PBEsol+D3(BJ) gives Mg5SSeTe3 in R3m, No. 160 a volume of 28.5 A^3/atom.
PET-OMat-S (machine-learned potential) gives Al4P3N in Pm-3m, No. 221 an elastic Debye temperature θ_D of 661.5 K.
rVV10 predicts that HfTa2Pt2S10 (hafnium tantalum platinum sulfide) in C2/m, No. 12 (under biaxial strain of +0.75% in the (100) plane) has a volume of 20.8 A^3/atom.
PBEsol gives CsCl-type ScAg a mean density of states in a window of roughly ±0.4 eV centred on E_F of 1.036 states/eV per atom.
PBEsol gives L10 manganese aluminum (-1% [100] uniaxial strain) (remark: without LO-TO splitting) a highest optical phonon frequency at Γ of 344 cm-1.
PET-MAD-S 1.6 (machine-learned potential) predicts that LiZrRhSn in F-43m has a v_L (polycrystal) of 4.859 km/s, a shear sound speed (polycrystalline) of 2.525 km/s and an elastic Debye temperature θ_D of 328.3 K.
r2SCAN predicts that SnSi4Ge5 in R3m, No. 160 has a volume of 22.7 A^3/atom.
HISS gives the Ca-Cu-Al compound CaCu2Al3 in P6/mmm, No. 191 a computed band-gap energy of 0.00 eV.
PBEsol predicts that cubic perovskite BaNbO3 in Pm-3m has a R(589 nm) of 5.627 %, a real part of the complex refractive index at 589 nm of 0.666, an optical extinction coefficient at a wavelength of 589 nm of 0.218, a real part of the complex refractive index at 193 nm of 1.781 and an optical extinction coefficient at a wavelength of 193 nm of 0.464.
HSE06 gives ScNi5 in F-43m (+1.6% biaxial strain in the (111) plane, other dimensions held) a computed band-gap energy of 0.00 eV.
LAK gives the Co-In-Sn compound CoInSn4 in P4/mmm, No. 123 a volume of 26.3 A^3/atom.
Measurements on Au2S (Pn-3m) find a = 5.021 Å (diffraction) and a density of 11 g/cm³ (cubic, 298 K). HSE06 predicts that Au2S (gold(I) sulfide) in Pn-3m, No. 224 has an a-axis lattice constant of 5.304 Å, a ρ of 9.483 g/cm^3, a mean NN distance of 2.297 Å, a minimum first-shell coordination distance d_min of S of 2.297 Å and a maximum distance from S to its first-shell neighbors of 2.297 Å.
MACE-MPA-0 (machine-learned potential) gives K2HgTe2 in I4/mmm (remark: doubtful: it relaxed to a cell whose proportions differ from the given one's by over 8%) a lowest Γ-point phonon frequency excluding acoustic modes (imaginary reported as negative) of 16.12 cm-1.
AM05 predicts that CdInPSe in R3m has a volume of 27.0 A^3/atom.
SevenNet-0 (machine-learned potential) gives the Fe-Cu-Ga compound Fe3Cu4Ga in P4/mmm, No. 123 a lowest Γ-point phonon frequency excluding acoustic modes (imaginary reported as negative) of 106.4 cm-1.
In the lab, BP (F-43m) shows a smallest direct gap of 4.25 eV (film, photo- and electroreflectance). PBEsol gives wurtzite BP in P63mc a computed smallest valence-to-conduction band gap at the same k-point of 2.690 eV.